Calculated properties

Ni2SiO4 (Fd-3m), Mg substituting for Ni, 1 in 8 | DFT-r2SCAN | calculated widest gap near the Fermi level 2.352 eV | calculated gap between filled and empty levels 2.352 eV
Mg3Cd5S6Se2 (No. 8), point defect Mg_i×, simulation box of 32 atoms | SCAN0 | calculated widest gap near the Fermi level 2.347 eV | calculated gap between filled and empty levels 2.347 eV
NaH2I (No. 11), point defect Ca_Na, with 25% calcium | DD-RSH-CAM (remark: doubtful: the run may have ended in a false, metastable or unconverged electronic or spin state) | calculated widest gap near the Fermi level 4.255 eV | calculated gap between filled and empty levels 0.000 eV | net spin moment of the cell 0.500 μB | largest spin moment on one atom 0.089 μB
Hg4SiSe6 (No. 9) | sX-LDA | calculated widest gap near the Fermi level 0.588 eV | calculated gap between filled and empty levels 0.588 eV
MgCd2Hg4Te7 (P1), Al substituting for Hg (site 2 of 4), 1 in 8 | DFT-HSE06 | calculated widest gap near the Fermi level 0.783 eV | calculated gap between filled and empty levels 0.000 eV
cubic gallium antimonide, point defect Cu_Ga, 1 out of 16 | DFT-HSE06 | calculated widest gap near the Fermi level 0.643 eV | calculated gap between filled and empty levels 0.000 eV; vs measured: undoped GaSb (F-43m): band gap = 0.8 eV (80 K, optical absorption edge)
cobalt pyrophosphate (No. 14), point defect Va_O× (site 4 of 4), simulation box of 44 atoms | DFT-HSE06 (remark: not the ground state) | calculated widest gap near the Fermi level 3.964 eV | calculated gap between filled and empty levels 3.964 eV | net spin moment of the cell 24 μB | largest spin moment on one atom 2.723 μB
Ti2Pt2GeSi (No. 6), point defect As_Si (site 3 of 4), 1 out of 8 | DFT-PBEsol | calculated widest gap near the Fermi level 0.892 eV | calculated gap between filled and empty levels 0.000 eV
Cd2HgSeTe2 (P3m1), neutral Hg-on-Cd antisite (next to 3 Se and 1 Te), 36-atom cell | r2SCAN0 | calculated widest gap near the Fermi level 1.271 eV | calculated gap between filled and empty levels 1.271 eV
beta-KP2SbSe6 | CAM-B3LYP | calculated widest gap near the Fermi level 5.215 eV | calculated gap between filled and empty levels 5.215 eV
thoreaulite (Ta2SnO6) | DFT-HSE06 | calculated widest gap near the Fermi level 3.077 eV | calculated gap between filled and empty levels 3.077 eV
Sn2Si3C2Ge3 (No. 5), point defect Sb_Sn, 1 out of 6 | DFT-HSE06 | calculated widest gap near the Fermi level 0.301 eV | calculated gap between filled and empty levels 0.000 eV
tetragonal tungsten(VI) oxide (No. 130) | MS0 | calculated widest gap near the Fermi level 1.200 eV | calculated gap between filled and empty levels 1.200 eV; vs measured: WO3 (P21/c): band gap = 2.72 eV
brownmillerite dicalcium aluminate, point defect Pt_Ca, 1 out of 8 | r2SCAN0 | calculated widest gap near the Fermi level 4.842 eV | calculated gap between filled and empty levels 4.842 eV
BaSrNCl (No. 160) | AM05 | calculated widest gap near the Fermi level 1.763 eV | calculated gap between filled and empty levels 1.763 eV
zinc blende ZnTe, point defect Hf_Zn, 1 out of 16 | WC (remark: doubtful: the moment doesn't fit the electron count, so bands are partly filled on this k-mesh) | calculated widest gap near the Fermi level 1.414 eV | calculated gap between filled and empty levels 0.000 eV; vs measured: undoped ZnTe (F-43m): band gap = 2.26 eV (bulk)
AcSCl (No. 216), point defect I_Cl, 1 out of 16 | DFT-HSE06 | calculated widest gap near the Fermi level 4.272 eV | calculated gap between filled and empty levels 4.272 eV
magnesium selenate (No. 62), point defect P_O (site 3 of 3), 1 out of 32 | DFT-HSE06 | calculated widest gap near the Fermi level 2.463 eV | calculated gap between filled and empty levels 2.463 eV | net spin moment of the cell 1 μB | largest spin moment on one atom 0.422 μB
potassium niobate (No. 38) | AM05 | calculated widest gap near the Fermi level 2.054 eV | calculated gap between filled and empty levels 2.054 eV
Ge3Si3C8 (No. 160), point defect P_Si (site 2 of 3), with 8.33% phosphorus | TASK | calculated widest gap near the Fermi level 0.764 eV | calculated gap between filled and empty levels 0.000 eV
potassium magnesium silver sulfide KMgAgS2 (No. 13), point defect Va_S×, simulation box of 40 atoms | DFT-r2SCAN | calculated widest gap near the Fermi level 2.113 eV | calculated gap between filled and empty levels 2.113 eV
magnesium scandium indium sulfide MgScInS4 (No. 74), point defect Bi_Sc, 1 out of 4 | DFT-PBEsol | calculated widest gap near the Fermi level 0.270 eV | calculated gap between filled and empty levels 0.270 eV
KTl intermetallic (No. 64) | DFT-HSE06 | calculated widest gap near the Fermi level 0.351 eV | calculated gap between filled and empty levels 0.351 eV
BaZrAs2O8 (No. 12), point defect Ge_As, 1 out of 8 | BEEF-vdW | calculated widest gap near the Fermi level 3.499 eV | calculated gap between filled and empty levels 0.660 eV